DFT results

## CuAu-type In0.5Ga0.5As
vdW-DF2 results
formation energy: -0.27 eV per atom

## TaNbSe5 (space group P2/m, No. 10)
DFT-PBEsol results
formation energy: -0.38 eV per atom

## Ti2SiN4 (space group Cc, No. 9)
PET-OMat-S (machine-learned potential) results
remark: doubtful: it relaxed to a cell whose proportions differ from the given one's by over 8%
formation energy: -1.17 eV per atom

## LaAuGe (space group P63mc, No. 186)
DFT-r2SCAN results
formation energy: -0.99 eV per atom

## BiGa2N3 (space group P3m1)
DFT (LDA) results
formation energy: -0.11 eV per atom

## zinc monoselenide (space group P63/mmc, No. 194)
PBE+D3(BJ) results
formation energy: -0.41 eV per atom
expt.: ZnSe (F-43m): formation enthalpy = -160 kJ/mol (298 K, thermochemical tables)

## Ni2MnSi (space group Fm-3m, No. 225)
revPBE results
formation energy: -0.40 eV per atom

## LiPt4Au2Cd (space group Pmmm, No. 47)
DFT-PBE results
remark: doubtful: it includes the strain energy of another functional's geometry
formation energy: -0.12 eV per atom

## ordered Al0.5In0.5GaO3 (space group P-3m1, No. 164)
DFT-r2SCAN results
remark: doubtful: it includes the strain energy of another functional's geometry
formation energy: -2.24 eV per atom

## ordered NiS0.5Se0.5 (space group R-3m, No. 166)
DFT-PBE results
formation energy: -0.19 eV per atom

## ordered Mg0.5Zn0.5In2O4 (space group F-43m, No. 216)
MACE-MPA-0+D3(BJ) (machine-learned potential) results
formation energy: -1.91 eV per atom

## GeSi3O8 (space group C2)
rSCAN results
remark: doubtful: it includes the strain energy of another functional's geometry
formation energy: -2.74 eV per atom

## ordered Sc0.5Ga0.5N (space group C2/m, No. 12)
DFT-PBEsol results
formation energy: -1.07 eV per atom

## Pt3S2Se4 (space group P-3m1)
PBE+D3(BJ) results
formation energy: -0.39 eV per atom

## copper manganese arsenide (space group Pmm2, No. 25)
DFT-PBEsol results
formation energy: -0.02 eV per atom

## Ba4MnFeO6 (space group Cc)
PBE+U results
formation energy: -2.54 eV per atom

## TiMoCN (space group R3m, No. 160)
MACE-MPA-0 (machine-learned potential) results
formation energy: -0.78 eV per atom

## MoTi2Se6 (space group C2/m, No. 12)
rVV10 results
formation energy: -0.83 eV per atom

## Cs2WI6 (space group Fm-3m, No. 225)
DFT-r2SCAN results
formation energy: -0.99 eV per atom

## SrSn3O4 (space group Cm)
MACE-MPA-0 (machine-learned potential) results
remark: doubtful: it includes the strain energy of another functional's geometry
formation energy: -1.64 eV per atom

## niobium(II) sulfide (space group P-6m2, No. 187)
DFT-r2SCAN results
formation energy: -1.08 eV per atom

## Cr3CBi (space group Cmcm, No. 63)
DFT-PBE results
formation energy: 0.28 eV per atom

## PbCdS2 (space group Cm)
DFT-PBEsol results
formation energy: -0.47 eV per atom

## ZrVN2 (space group R-3m)
PET-OMat-S (machine-learned potential) results
formation energy: -1.35 eV per atom